Simulation summary

* gamma-CuI (space group F-43m): r2SCAN0 (remark: without LO-TO splitting) top zone-centre optical mode 126 1/cm; vs observed: highest zone-centre phonon = 133.3 cm⁻¹ (zinc blende (gamma), single crystal, 10 K, first-order Raman scattering)